Crystal; Symmetry; System; observed; Functional; Remark; Result
TiTe2; P6_3/mmc, #194; -; TiTe2 (P-3m1): volume = 26.76 Å³/atom (diffraction); r2SCAN+rVV10; -; volume per atom 27.3 Å^3/atom
HfMoGe; Pnma; +0.5% uniaxial strain along [010]; -; DFT (PBEsol); -; lowest Γ-point phonon frequency excluding acoustic modes (imaginary reported as negative) 83.42 cm-1
Cu2B2SSe3; C2; -; -; DFT (r2SCAN); -; volume per atom 16.1 Å^3/atom
LaSeO3F; P-1, #2; -1.5% uniaxial strain along [001]; -; GW (G₀W₀@r2SCAN); -; calculated minimum direct energy gap 7.085 eV
Lu2H2ClI3; P3m1, #156; -; -; PET-OMat-S+D3(BJ) (machine-learned potential); -; volume per atom 22.9 Å^3/atom
SnPo; F-43m, #216; -; -; OFR2; -; formation energy 0.17 eV/atom
TiPtSTe3; Pm, #6; -; -; HSE06+D3(BJ); -; formation energy -0.75 eV/atom
KAgH3; I4/mmm, #139; -; -; BEEF-vdW; -; lowest Γ-point phonon frequency excluding acoustic modes (imaginary reported as negative) 62.53 cm-1
ZrPt2SSe5; P3m1, #156; -; -; r2SCAN+rVV10; -; formation energy -0.82 eV/atom
SeO2; P42/mbc; -2% biaxial strain in the (001) plane; -; MACE-MPA-0+D3(BJ) (machine-learned potential); -; lowest Γ-point phonon frequency excluding acoustic modes (imaginary reported as negative) 16.32 cm-1
CaGa2Te4; Cccm, #66; -; -; DSH; -; calculated band gap 1.26 eV
SrHg3Ga; I4mm, #107; +1.5% uniaxial strain along [100], other dimensions held; -; hybrid DFT (HSE06); -; "electronic density of states near the Fermi level (within about 0.2 eV) 0.382 states/eV per atom; strain-induced change in total energy 1.413 meV/atom; tension-positive uniaxial stress 1.100 GPa"
Al2At3; I41/amd; -; -; vdW-DF-cx; -; calculated band gap 0.00 eV
B1 ScS; -; +2.4% uniaxial strain along [110]; unstrained ScS (Fm-3m): volume = 17.23 Å³/atom (diffraction); HSEsol; -; volume per atom 17.1 Å^3/atom
LiSr2AsO; P4/mmm, #123; -; -; WC; -; volume per atom 20.9 Å^3/atom
In2Te; Cmcm, #63; +2% biaxial strain in the (100) plane, other dimensions held; -; HISS+SOC; -; calculated band gap 0.00 eV
TiPtAu; P4/nmm, #129; -; -; DFT (r2SCAN); -; volume per atom 16.2 Å^3/atom
NbW3; P4/mmm; -; -; hybrid DFT (HSE06); -; electronic density of states near the Fermi level (within about 0.4 eV) 0.305 states/eV per atom
Co2Fe7; P-31m, #162; -; -; TM; doubtful: the cells may be in different spin or electronic states, so their differences needn't come from the stated change; volume per atom 9.9 Å^3/atom
K3RbSn2As4; Cm, #8; -; -; hybrid DFT (HSE06); -; "density ρ 3.510 g/cm^3; average nearest-neighbor distance ⟨d_NN⟩ 2.951 Å; unit-cell parameter a 15.49 Å; unit-cell edge length b 6.960 Å; unit cell dimension c 7.381 Å; lattice angle β of the conventional cell 118.4 deg"
Cu3Zn2Sb; P-3m1; -; -; SevenNet-l3i5 (machine-learned potential); -; "C11 141.1 GPa; C12 107.5 GPa; C13 72.66 GPa; C33 108.5 GPa; C44 4.67 GPa"
IrNi2Ge4; R-3m, #166; -; -; hybrid DFT (HSE06); -; formation energy -0.26 eV/atom
H5NI2; Imm2, #44; -; -; DD-PBE0; -; calculated minimum direct energy gap 5.891 eV
TiO2(B); C2/m, #12; +0.5% uniaxial strain along [010]; -; TM; -; "strain-induced change in total energy 0.171 meV/atom; tension-positive uniaxial stress 1.210 GPa"